According to HSE06@PBE, chalcopyrite magnesium silicon diphosphide [I-42d, tetragonal] has a calculated widest gap in the density of states around E<sub>F</sub> of 2.031 eV and a calculated highest occupied to lowest unoccupied eigenvalue gap of 2.031 eV. When it is measured, the band gap is 2.03 eV (chalcopyrite, 298 K, pseudodirect, E perpendicular to c, photoconductivity).

According to RPBE, a neutral vacancy on the phosphorus sublattice (V<sub>P</sub>) (site 5 of 6) in trigonal InAl<sub>5</sub>P<sub>6</sub> [P3m1, trigonal] (48-site supercell) (remark: doubtful: the moment doesn't fit the electron count, so bands are partly filled on this k-mesh) has a calculated widest gap in the density of states around E<sub>F</sub> of 0.230 eV and a calculated highest occupied to lowest unoccupied eigenvalue gap of 0.000 eV.

According to LAK, a germanium atom occupying an aluminum lattice site (Ge<sub>Al</sub>) (next to 1 As and 3 P) in triclinic GaAl<sub>3</sub>P<sub>2</sub>As<sub>2</sub> [P1, triclinic] (1 of 12 replaced) (remark: doubtful: the cell isn't fully relaxed) has a calculated widest gap in the density of states around E<sub>F</sub> of 1.725 eV and a calculated highest occupied to lowest unoccupied eigenvalue gap of 0.000 eV.

According to PBEsol, O substituting for N (site 2 of 4) in α-Si3N4 [P31c] (1 in 16) has a calculated widest gap in the density of states around E<sub>F</sub> of 4.349 eV and a calculated highest occupied to lowest unoccupied eigenvalue gap of 0.000 eV. As measured, undoped Si3N4 (P31c) has an optical gap of 5.6 eV (powder, diffuse reflectance edge).